Simulation summary

Compound & Space group & System & experimental value & Method & Remark & Result \\
\hline
RuO$_{2}$ & Pa$\bar{3}$, #205 & - & - & SCAN+rVV10 & - & density of states within about 0.4 eV of the Fermi level 0.498 states/eV per atom \\
AuPd3 & Cmmm & at 1.5 GPa & - & MS2 & - & density of states within about 0.2 eV of the Fermi level 1.434 states/eV per atom; mean Fermi velocity 2.796 10⁵ m/s \\
CaAuGa & Pnma & - & - & MS-PBEl & doubtful: it includes the strain energy of another functional's geometry & formation energy -0.8 eV/atom \\
CaCo2As2 & I4/mmm & - & - & PBEsol+DMFT & - & largest lasting moment of a d shell in the paramagnet 0.407 μB; largest instantaneous moment of a d shell 1.417 μB; mass enhancement of the quasiparticles 1.709 \\
In$_{7}$N$_{2}$PAs$_{4}$ & Imm2, #44 & at 4.5 GPa & - & optPBE-vdW & - & volume 23 Å³/atom \\
CuAgNa$_{2}$Te$_{2}$ & P-6m2 & - & - & SevenNet-0 (machine-learned potential) & - & shear modulus (Hill average) 10.10 GPa; Young's modulus (Hill average) 27.51 GPa; elastic constant C11 88.72 GPa; elastic constant C12 64.74 GPa; elastic constant C13 13.16 GPa; elastic constant C33 25.55 GPa \\
BaSr$_{2}$FeO$_{5}$ & Immm, #71 & spins ferromagnetic & - & r2SCAN & - & density of states within about 0.2 eV of the Fermi level 0.284 states/eV per atom; spin polarisation near the Fermi level -76.88 % \\
1T-NbS$_{2}$ & P$\bar{3}$m1, #164 & - & NbS2 (3-layer polytype, R3m): bulk modulus = 57 GPa (powder X-ray diffraction in a diamond anvil cell to 14 GPa) & HSE06+D3(BJ) & - & bulk modulus 61 GPa \\